DFT results

With HSE06 hybrid DFT, we obtain for Ge2 S3 Sc2 Se2 in P3m1, No. 156 (remark: doubtful: it includes the strain energy of another functional's geometry) an alloy formation enthalpy from the P-3m1 parent compounds Sc<sub>2</sub>Ge<sub>2</sub>Se<sub>5</sub> and Sc<sub>2</sub>Ge<sub>2</sub>S<sub>5</sub> of 15.15 meV/atom.
Calculations on a neutral Br vacancy in CsCaBr3 in P63/mmc (30-atom cell) with r2SCAN meta-GGA yield an avg. 1NN radial relaxation around the defect (+ outward, − inward) of -0.089 Å and a displacement d<sub>max</sub> of the most displaced host atom of 0.298 Å.
Calculations on Ga substituting for Ge in MoAlGe in P3212 (1 in 9) with PET-OMAD-S (machine-learned potential) yield a ΔE<sub>sub</sub> of 0.43 eV.
With DFT (PBE), we obtain for ordered Mg<sub>0.5</sub>Zn<sub>0.5</sub>Sc<sub>2</sub>Se<sub>4</sub> in F-43m, No. 216 (remark: doubtful: it includes the strain energy of another functional's geometry) a formation energy of -1.48 eV per atom.
As measured, InP (F-43m) has a volume of 25.41 Å³/atom (diffraction). With DFT (PBEsol), we obtain for ZB indium(III) phosphide a volume of 25.4 Å³ per atom.
Calculations on Hf2GeSi3N8 in Pm with DFT (PBE) yield a mean separation ⟨d⟩ between hafnium and its 4 closest neighbors of 2.048 Å.
With PW91, we obtain for a neutral Bi vacancy (site 3 of 4) in CsBi in P21/c (32-atom cell) a calculated energy separation between the highest filled and lowest empty states of 0.000 eV.
With DFT-LDA, we obtain for a (010)-oriented surface of ordered Sb<sub>2</sub>Te<sub>2.5</sub>Se<sub>0.5</sub> in Cm, No. 8 (8.5 Å film) a CBM depth below vacuum of 4.25 eV.
With DFT (PBEsol), we obtain for the (10-10) surface of Al2NP in R-3m (3.6 Å film) an E<sub>surf</sub> of 1.28 J/m².
With DFT-LDA, we obtain for ordered Mg<sub>0.8</sub>Cd<sub>0.2</sub>S in R3m, No. 160 a calculated widest DOS gap near the Fermi level E<sub>F</sub> of 2.017 eV and a calculated energy separation between the highest filled and lowest empty states of 2.017 eV.
Calculations on a (101)-oriented surface of Ba1 Mn2 P2 in I4/mmm, No. 139 (3.6 Å film) with r2SCAN meta-GGA (remark: doubtful: it includes the strain energy of another functional's geometry) yield an E<sub>surf</sub> of 1.01 J/m².
With HSEsol, we obtain for Cd2SeTe in Pmn21 a calculated widest DOS gap near the Fermi level E<sub>F</sub> of 1.070 eV and a calculated energy separation between the highest filled and lowest empty states of 1.070 eV.